Q: What does DFT (PBEsol) give for MnP-type NiGe (biaxial ε∥ = +3%, (001) plane)?
A: The lattice constant a is 5.480 Å, the lattice constant b is 3.542 Å, the lattice constant c is 5.534 Å, the density is 8.120 g/cm³, the mean distance to the nearest neighbour is 2.344 Å and the shortest distance from Ni to its first shell of neighbours is 2.344 Å.
Measurements on NiGe (Pnma) find a = 5.4, b = 3.45, c = 5.85 Å (powder, X-ray diffraction, on the paper's own axes).

Q: What does DFT (PBEsol) give for CdInAlO4 [R3m] (biaxial ε∥ = +0.8%, (11-20) plane)?
A: The lattice constant c is 27.21 Å, the density is 6.105 g/cm³, the mean distance to the nearest neighbour is 2.003 Å, the shortest distance from O to its first shell of neighbours is 1.854 Å, the longest distance from O to its first shell of neighbours is 2.228 Å and the strain normal to the (11-20) plane is -0.881 %.

Q: What does rSCAN give for L12 Fe3Ga (NSP calculation)?
A: The volume is 10.9 Å³ per atom.
In experiments on Fe3Ga (Pm-3m), the volume is 12.45 Å³/atom (diffraction).

Q: What does MACE-MPA-0 (machine-learned potential) give for HgZnSiSe2S2 [P-4] (biaxial ε∥ = -1.5%, (110) plane)?
A: The energy relative to the unstrained cell is 2.510 meV/atom and the mean in-plane stress, positive in tension is -1.106 GPa.

Q: What does DFT (PBEsol) give for Hf3TiO8 [Immm] (+3% uniaxial strain along [100], other dimensions held) (remark: doubtful)?
A: The energy relative to the unstrained cell is 14.95 meV/atom.

Task: estimate the DFT (PBE) result for MnSi2 [I4/mcm] (remark: without LO-TO splitting).
Answer: top optical phonon 410 cm⁻¹

Task: estimate the DFT (PBEsol) result for Mg5ZnO6 [Cmmm] (remark: without LO-TO splitting).
Answer: top optical phonon 562 cm⁻¹

Task: estimate the DFT (PBEsol) result for ZrWO5 [I4mm] (remark: doubtful).
Answer: hole mass (harmonic mean over directions) 1.561 m_e

Q: What does GW (G0W0@PBE) give for HfZrO4 [P-4m2] (biaxial ε∥ = -0.8%, (110) plane)?
A: The calculated band gap is 5.88 eV.

Task: estimate the PBEsol+D3 result for Zn5S3Te2 [R3m].
Answer: hole mass (harmonic mean over directions) 0.229 m_e

Task: estimate the DFT (PBE) result for wurtzite ZnSe [P6_3mc] (biaxially strained by +2% in the (0001) plane, cell otherwise fixed).
Answer: calculated band gap 1.05 eV
In experiments on unstrained ZnSe (wurtzite, P63mc), the band gap is 2.8 eV.

Q: What does DFT (PBEsol) give for rock-salt TiC [Fm-3m] (under 7.5 GPa) (remark: without LO-TO splitting)?
A: The top optical phonon is 568 cm⁻¹.

Q: What does DFT-LDA give for rutile HfO2?
A: The calculated smallest direct gap is 3.866 eV.
As measured, HfO2 (monoclinic, P21/c) has a smallest direct gap of 5.61 eV (powder, 300 K, diffuse reflectance).

Task: estimate the DFT (PBEsol) result for WNbSi2 [Immm] (on the lattice of TiNbSi2).
Answer: calculated band gap 0.00 eV

Q: What does DFT (PBE) give for BaSrPb2O6 [Cmmm]?
A: The lowest optical phonon at the zone centre (negative if imaginary) is -81.43 cm⁻¹.

Q: What does DFT (PBEsol) give for HfTiN2 [P4/mmm] (+2% biaxial strain in the (001) plane)?
A: The lattice constant a is 3.158 Å, the lattice constant c is 4.324 Å, the density is 9.797 g/cm³, the mean distance to the nearest neighbour is 2.162 Å, the shortest distance from Hf to its first shell of neighbours is 2.162 Å and the longest distance from Hf to its first shell of neighbours is 2.233 Å.